Q: What does DFT (r2SCAN) give for MgCaAsO4F (space group C2/c) (at 8 GPa) (remark: without LO-TO splitting)?
A: The top zone-centre optical mode is 902 cm^-1.

Q: What does BEEF-vdW give for Al3Co (space group P4/mmm)?
A: The bulk modulus B is 109 GPa.

Task: estimate the hybrid DFT (HSE06) result for Ni4Hf (space group I4/m) (in the TaNi4 lattice).
Answer: N(E) within ~0.2 eV of EF 0.609 states/eV per atom

Task: estimate the OFR2 result for AlYB (space group Cmcm).
Answer: cell volume per atom 17.4 Å^3/atom

Task: estimate the TM result for CdAg2GeS4 (space group I-4).
Answer: calculated band gap 0.99 eV
When CdAg2GeS4 (orthorhombic) is measured, the band gap is 2.32 eV.

Task: estimate the DFT (r2SCAN) result for InCu2 (space group R3m).
Answer: mass density 8.600 g/cm3, mean nearest-neighbour (NN) spacing 2.571 Å, unit-cell parameter a 2.975 Å, unit cell dimension c 18.29 Å and average nearest-neighbor distance at the 12-coordinate Cu site 2.796 Å

Task: estimate the DFT (PBEsol) result for HfZr3O2 (space group C2/m).
Answer: bulk modulus B 172 GPa

Q: What does hybrid DFT (HSE06) give for HgTiHf (space group P4/nmm)?
A: The cell volume per atom is 20.0 Å^3/atom.

Task: estimate the SevenNet-l3i5+D3(BJ) (machine-learned potential) result for GaIn4P2As3 (space group Imm2) (+3% biaxial strain in the (001) plane).
Answer: energy difference ΔE with respect to the unstrained lattice 12.33 meV/atom and average in-plane stress (tensile positive) 2.429 GPa

Q: What does N12 give for GaAl3In2Zn2Sr2 (space group C2)?
A: The ΔHf is -0.22 eV per atom.

Task: estimate the r2SCAN0 result for AgCuY2Sr2Se6 (space group Amm2).
Answer: calculated minimum vertical band gap 3.231 eV

Q: What does rVV10 give for Sn2S2SeTe (space group P3m1)?
A: The bulk modulus B is 32 GPa.

Task: estimate the DFT (r2SCAN) result for ordered ZnS0.25Se0.75 (space group P3m1).
Answer: minimum optical phonon frequency ω_min at the Γ point (imaginary modes negative) 44.86 cm^-1, average κL at 300 K 14.99 W/m-K, in-plane (⊥ c) lattice thermal conductivity at 300 K 15.54 W/m-K, lattice thermal conductivity parallel to c (300 K) 13.91 W/m-K and isotropic average of the lattice thermal conductivity tensor at 300 K in the absence of isotopic disorder 15.66 W/m-K

Task: estimate the DFT (PBEsol) result for Ti2S (space group P63/mmc).
Answer: ΔHf -1.07 eV per atom

Task: estimate the revTPSS result for TaNb2Bi3 (space group I41md) (remark: doubtful: it includes the strain energy of another functional's geometry).
Answer: ΔHf 0.32 eV per atom

Task: estimate the hybrid DFT (HSE06) result for ordered Hg0.2Zn0.8Te (space group I-4m2).
Answer: minimum optical phonon frequency ω_min at the Γ point (imaginary modes negative) 27.70 cm^-1

Q: What does MACE-MPA-0 (machine-learned potential) give for SnCu7 (space group Fm-3m)?
A: The cell volume per atom is 13.2 Å^3/atom.

Q: What does DFT (PBEsol) give for Ba2Li2SbAs (space group P-6m2) (remark: without LO-TO splitting)?
A: The top zone-centre optical mode is 367 cm^-1.

Task: estimate the GFN1-xTB (tight binding) result for TiSi3C4 (space group P-4m2).
Answer: C13 133.3 GPa, C33 259.1 GPa, C44 83.76 GPa, VRH Poisson's ratio 0.299, longitudinal sound velocity vl (polycrystalline) 9.513 km s⁻¹ and transverse acoustic velocity vT in polycrystalline form 5.092 km s⁻¹

Task: estimate the DFT (PBEsol) result for AlTaGe (space group P4/nmm).
Answer: minimum optical phonon frequency ω_min at the Γ point (imaginary modes negative) 94.47 cm^-1

Q: What does DFT (PBEsol) give for Ru7Pd (space group Im-3m) (on the lattice of Fe7Pd)?
A: The N(E) within ~0.2 eV of EF is 1.514 states/eV per atom.

Q: What does mBEEF give for rhombohedral NbKO3?
A: The cell volume per atom is 13.4 Å^3/atom.
In experiments on NbKO3 (P4mm), the volume is 12.98 Å³/atom (diffraction).

Task: estimate the DFT (r2SCAN) result for Al2BaSiSe6 (space group P1).
Answer: cell volume per atom 26.9 Å^3/atom

Task: estimate the DFT (PBEsol) result for TlPO4 (space group I-4).
Answer: minimum optical phonon frequency ω_min at the Γ point (imaginary modes negative) 93.16 cm^-1